orthorhombic calcium manganese oxide (Ca₂MnO₃) (space group Pmmn, No. 59) by PBEsol+DMFT at 600 K, paramagnetic => largest equal-time local moment along one axis in DMFT 4.87 μ_B, largest long-lived local moment along one axis in paramagnetic DMFT 4.9 μ_B, paramagnetic DFT+DMFT gap 4.5 eV
Cs2Ag2CrS4 (space group P42/mcm) by PBEsol+DMFT at 600 K, paramagnetic => largest equal-time local moment along one axis in DMFT 2.58 μ_B, largest long-lived local moment along one axis in paramagnetic DMFT 2.1 μ_B, paramagnetic DFT+DMFT gap 0.4 eV
MnTi2GeO6 (space group R3) by PBEsol+DMFT at 600 K, paramagnetic => largest equal-time local moment along one axis in DMFT 4.86 μ_B, largest long-lived local moment along one axis in paramagnetic DMFT 4.8 μ_B
orthorhombic barium cobalt tantalum oxide (Ba₄CoTaO₈) (space group Cmmm, No. 65) by PBEsol+DMFT at 600 K, paramagnetic => largest equal-time local moment along one axis in DMFT 3.73 μ_B, largest long-lived local moment along one axis in paramagnetic DMFT 3.7 μ_B, paramagnetic DFT+DMFT gap 2.8 eV
hexagonal cesium vanadium bromide (CsVBr₃) (space group P6₃/mmc, No. 194) by PBEsol+DMFT at 600 K, paramagnetic => largest equal-time local moment along one axis in DMFT 3.05 μ_B, largest long-lived local moment along one axis in paramagnetic DMFT 3.0 μ_B
magnesiochromite (MgCr₂O₄) by PBEsol+DMFT at 600 K, paramagnetic => largest equal-time local moment along one axis in DMFT 3.05 μ_B, largest long-lived local moment along one axis in paramagnetic DMFT 2.9 μ_B, paramagnetic DFT+DMFT gap 3.0 eV [observed: MgCr2O4 (Fd-3m): optical gap = 1.95 eV (nanostructure, diffuse reflectance)]
hedenbergite (CaFeSi₂O₆) by PBEsol+DMFT at 600 K, paramagnetic => largest equal-time local moment along one axis in DMFT 3.88 μ_B, largest long-lived local moment along one axis in paramagnetic DMFT 3.9 μ_B, paramagnetic DFT+DMFT gap 3.5 eV
triclinic manganese aluminum oxide (MnAlO₃) (space group P-1, No. 2) by PBEsol+DMFT at 600 K, paramagnetic => largest equal-time local moment along one axis in DMFT 3.98 μ_B, largest long-lived local moment along one axis in paramagnetic DMFT 3.9 μ_B, paramagnetic DFT+DMFT gap 2.4 eV